Compound & Space group & System & measured & Theory & Remark & Result \\
\hline
La2IrPd & P4/mmm & Co substituting for Ir, 1 in 8 & - & DFT (r2SCAN) & - & density of states within about 0.4 eV of the Fermi energy 0.586 states/eV per atom \\
SrRuOsO6 & P312 & (11-20) face, 5.3 Å thick & - & hybrid DFT (HSE06) & - & valence band maximum below the vacuum level 5.04 eV \\
tetradymite (Bi2Te2S) & R-3m & phosphorus incorporated on the tellurium sublattice (P_{Te}), substitution level 1/14 & - & rVV10 & - & substitutional energy 1.37 eV \\
ordered OsSi0.25Ge0.75 & R3 & - & - & evGW0@PBEsol & - & median of the energy distribution of optical transitions 3.434 eV \\
Pd2Au7CuSn6 & Pm & - & - & DFT (r2SCAN) & - & density of states within about 0.4 eV of the Fermi energy 0.341 states/eV per atom \\
RbGeF2Cl & P21/m & (010) face, 15.0 Å thick & - & DFT (r2SCAN) & - & calculated VBM–CBM gap 3.97 eV \\
cinnabar-type HgTe & - & calcium incorporated on the mercury sublattice (Ca_{Hg}), doped with 16.7% calcium & - & hybrid DFT (HSE06) & - & lattice parameter along the a axis 4.744 angstrom; c-axis length 10.64 angstrom; average distance from the impurity site to the 2 nearest atoms 3.147 angstrom; per-atom volume change ΔV/V0 3.134 % \\
ordered In0.2Ga0.8As0.2Sb0.8 & R3m & (11-20) face, 4.3 Å thick & - & DFT (LDA) & - & valence band maximum below the vacuum level 5.03 eV \\
MgBiO3 & R-3 & - & - & MACE-MPA-0 (machine-learned potential) & - & lowest zone-center optical phonon frequency (negative if imaginary) 89.77 cm-1 \\
LaSbP2 & Cm & Sr substituting for La, 1 in 9 & - & DFT (r2SCAN) & - & substitutional energy 1.48 eV \\
GdAlO3 & Imma & neutral missing oxygen atom (v_{O}) (5-fold site), cell size N_atoms = 40 & undoped GdAlO3 (Pnma): optical gap 7.08 eV (host exciton energy) & hybrid DFT (HSE06) & - & calculated largest spacing between adjacent energy levels near the Fermi level 3.270 eV; calculated gap between the highest occupied and lowest unoccupied levels 2.179 eV; cell spin magnetic moment 56 μ_B; highest spin moment of any atom 6.976 μ_B \\
Sr2Rh5Zn5 & Pmmm & Eu substituting for Sr (next to 12 Rh and 6 Zn), 1 in 4 & - & SOGGA11 & - & density of states within about 0.4 eV of the Fermi energy 0.918 states/eV per atom; spin polarization P close to the Fermi level 35.63 %; cell spin magnetic moment 6.679 μ_B; highest spin moment of any atom 6.373 μ_B \\
Ta2MoZn & P4/mmm & neutral antisite tantalum on the zinc sublattice (Ta_{Zn}), 32-atom cell, μi = μi(pure element) & - & vdW-DF2 & doubtful: it includes the strain energy of another functional's geometry & energy of formation 0.52 eV \\
ordered CuAlS0.5Se1.5 & C2 & cobalt incorporated on the copper sublattice (Co_{Cu}), doped with 8.33% cobalt & - & hybrid DFT (HSE06) & - & calculated largest spacing between adjacent energy levels near the Fermi level 1.875 eV; calculated gap between the highest occupied and lowest unoccupied levels 1.875 eV; cell spin magnetic moment 2 μ_B; highest spin moment of any atom 1.868 μ_B \\
Li2CuAs & P-3m1 & neutral missing copper atom (v_{Cu}), 32-atom cell, μi = μi(pure element) & - & DFT-PBEsol & - & energy of formation 0.33 eV \\
Co2Cu2Ni & C2/m & - & - & PET-OMat-S (machine-learned potential) & - & formation energy per atom 0.10 eV/atom \\
Ta3NbTi2C6 & P3m1 & neutral C vacancy (site 2 of 6), 48-atom cell & - & HSEsol & - & density of states within about 0.4 eV of the Fermi energy 0.256 states/eV per atom \\
1T-TaS2 & - & ruthenium incorporated on the tantalum sublattice (Ru_{Ta}), doped with 11.1% ruthenium & - & rVV10 & - & density of states within about 0.4 eV of the Fermi energy 0.415 states/eV per atom \\
Ni6Zn8Ga & R-3 & (0001) face, 9.7 Å thick & - & DFT (r2SCAN) & - & workfunction 4.20 eV \\
Rh2O3(II)-type Fe2O3 & Pbcn & (100) surface, 13.8 Å film & Fe2O3 (R-3c): work function 3.82 eV (Richardson constant A = 1.16e-2 A/cm2/K2, thermionic emission) & DFT (r2SCAN) & - & workfunction 5.01 eV \\
HfVGe & P4/nmm & - & - & DFT (LDA) & - & density of states within about 0.2 eV of the Fermi energy 0.426 states/eV per atom \\
Hf2TiNi4Si4 & Immm & Ag substituting for Ni, 1 in 12 & - & hybrid DFT (HSE06) & - & substitutional energy 2.32 eV \\
δ-NbNi3 & - & (001) face, 13.5 Å thick & - & DFT (LDA) & - & density of states within about 0.2 eV of the Fermi energy 0.670 states/eV per atom \\
Heusler TiCu2Al & - & vanadium incorporated on the titanium sublattice, doped with 12.5% vanadium & - & GAM & - & density of states within about 0.4 eV of the Fermi energy 0.553 states/eV per atom; spin polarization P close to the Fermi level 15.40 %; cell spin magnetic moment 1.754 μ_B; highest spin moment of any atom 1.960 μ_B \\